{"compound": "VSb2", "space_group": "I4/mcm", "method": "r2SCAN", "maximum local moment m_max [μB]": 1.29, "saturation magnetic polarisation Js [T]": 0.00, "magnitude of the spin polarisation P at the Fermi energy [%]": 0.00, "energy of the lowest non-ferromagnetic order relative to the ferromagnetic state [meV per magnetic atom]": -9}
{"compound": "TlCrS2", "space_group": "R-3m", "expt.": "TlCrS2 (R3m): volume 19.80 Å³/atom (diffraction)", "method": "r2SCAN+rVV10", "average volume per atom [Å³ per atom]": 20}
{"compound": "Fe4Ga4B", "space_group": "P4/mcc", "method": "r2SCAN", "compression modulus [GPa]": 88}
{"compound": "ordered Cd0.125Zn0.875Se", "space_group": "F-43m", "method": "r2SCAN", "density ρ [g/cm³]": 5.32, "decomposition energy ΔEd (compound minus competing phases) [meV per atom]": 12, "cohesive energy Ec [eV/atom]": 2.80}